First-principles data

formula; space group; system; method; result; observed
Mn4ZrFe5; P4/mmm; at 6 GPa; PET-OMat-S (machine-learned potential); "shear modulus (Hill average) 69.12 GPa; Young's modulus (Hill average) 186.8 GPa; elastic constant C11 258.4 GPa; elastic constant C12 169.7 GPa; elastic constant C13 185.9 GPa; elastic constant C33 290.2 GPa"; -
Sc2Pd4ZnIn; C2/m; C2/m order; PET-OMAD-S (machine-learned potential); "shear modulus (Hill average) 29.42 GPa; Young's modulus (Hill average) 81.96 GPa; highest zone-centre vibration of the computed cell 236.0 cm⁻¹; energy relative to the R-3m order -0.787 meV/atom; Poisson's ratio (Hill average) 0.393; longitudinal speed of sound in a polycrystal 4.329 km/s"; -
tetragonal MgIn2Se4; P-42m, #111; -; r2SCAN meta-GGA; "shear modulus (Hill average) 17.59 GPa; Young's modulus (Hill average) 45.19 GPa; elastic constant C11 50.96 GPa; elastic constant C12 34.09 GPa; elastic constant C13 25.98 GPa"; -
fcc Ti; -; -; GFN1-xTB (tight binding); "shear modulus (Hill average) 60.70 GPa; Young's modulus (Hill average) 160.7 GPa; elastic constant C11 220.3 GPa; elastic constant C12 117.5 GPa; elastic constant C44 67.86 GPa; Poisson's ratio (Hill average) 0.324"; Ti (P63/mmc): shear modulus 43.4 GPa (single crystal, Hill average of measured single-crystal constants), Young's modulus 110 GPa (approximate), Poisson's ratio 0.345 (polycrystal)